Computed values

* monoclinic MgTiO₃ (space group #15): PBE calculated Eg 3.91 eV; vs measured: MgTiO3 (R-3): band gap 3.7 eV (298 K)
* tetragonal Al₄P₂AsSb (space group #111): revPBE calculated minimum direct band gap 0.638 eV
* rhombohedral CdZnSn₂O₆ (space group #146): MACE-MPA-0 (machine-learned potential) isotropic shear modulus μ (Hill approximation) 35.54 GPa, Young's modulus E in the Hill approximation 97.64 GPa, single-crystal elastic constant C11 248.1 GPa, single-crystal elastic constant C12 124.5 GPa, single-crystal elastic constant C13 74.85 GPa, single-crystal elastic constant C33 162.0 GPa
* hexagonal MoVP₂F₂ (space group #187): LDA net spin moment 0.00 μB per atom
* anti-Ruddlesden-Popper Ca₄Sb₂O (space group #139), -1% biaxial strain in the (001) plane: PET-OMat-S (machine-learned potential) (remark: without LO-TO splitting) highest optical phonon frequency at Γ 346 1/cm
* rhombohedral CrNi₃ (space group #166): PBEsol net spin moment 0.25 μB per atom
* farringtonite (Mg₃P₂O₈), +4.5% shear strain between [100] and [010]: HSE06@PBE calculated Eg 6.89 eV
* Ta (space group Im-3m): TPSS single-crystal elastic constant C44 90.70 GPa, ν (Hill average) 0.335, speed of sound (longitudinal, polycrystalline) 4.320 km s⁻¹, vt (polycrystal) 2.151 km s⁻¹, Debye temperature from elastic constants 274.3 K; vs measured: C44 82.47 GPa (single crystal, 298 K, ultrasonic pulse superposition), Poisson's ratio 0.35 (bcc, soft annealed), longitudinal speed of sound 4.158 km/s (cubic, 0 K), transverse speed of sound 2.039 km/s (300 K, Hill average of single-crystal elastic constants), Debye temperature 240 K (calorimetric, limit at 0 K)
* orthorhombic BaI₂, +4.5% biaxial strain in the (001) plane: PBE distance from iodine to the furthest atom in its first coordination sphere 3.748 Å, out-of-plane strain ε⊥ for the (001) orientation -3.373 %
* monoclinic Pt₄VSi₃ (space group #6): PBEsol mass density 12.80 g/cc, mean nearest-neighbour distance 2.422 Å, a-axis lattice constant 5.233 Å, unit cell dimension b 4.112 Å, c-axis lattice parameter 5.552 Å, lattice angle β of the conventional cell 96.12 °
* La7Ni3 (space group P63mc), +1% biaxial strain in the (10-10) plane: PBE calculated Eg 0.00 eV; vs measured: unstrained La7Ni3 (P63mc): band gap 0 eV (a metal, no gap)
* Pb4SeSTe2 (space group P4/mmm): GFN1-xTB (tight binding) incompressibility 99 GPa